Ag2HgGeSe2S2 [Pc]
functional: DFT-r2SCAN
volume: 25 Å³ per atom

B1 Li2 Na1 O3 [Pmmn]
functional: DFT-r2SCAN
volume: 9 Å³ per atom
experiment: B1 Li2 Na1 O3 (P21/c): volume 9.78 Å³/atom (diffraction)

orthorhombic LaInO₃
functional: DFT-HSE06
volume: 14 Å³ per atom
experiment: volume 13.97 Å³/atom (295 K, diffraction)

Cd1 I2 [P4₂/nmc]
functional: r2SCAN+rVV10
volume: 41 Å³ per atom
experiment: Cd1 I2 (P3m1): volume 35.47 Å³/atom (diffraction)

O6 Ru1 Sr2 Y1 [P2₁/c]
functional: DFT-r2SCAN
volume: 14 Å³ per atom

Cd3 N4 W1 [I4̄2m]
functional: DFT-r2SCAN
volume: 15 Å³ per atom

Ca2 O8 Zr3 [C2/m]
functional: r2SCAN0
volume: 14 Å³ per atom

In8 S8 Se14 W7 [P6̄]
functional: DFT-r2SCAN
volume: 26 Å³ per atom

PrPd2Ga2 [P4/nmm]
functional: DFT-r2SCAN
volume: 19 Å³ per atom

N8 Re1 W3 [P6̄m2]
functional: DFT-r2SCAN
volume: 10 Å³ per atom

As7 Cr8 O48 Pa1 Sn7 Ti1 [C2]
functional: r2SCAN+U
volume: 11 Å³ per atom

Cd1 Mg2 Te4 Zn1 [P4̄2m]
functional: r2SCAN+rVV10
volume: 32 Å³ per atom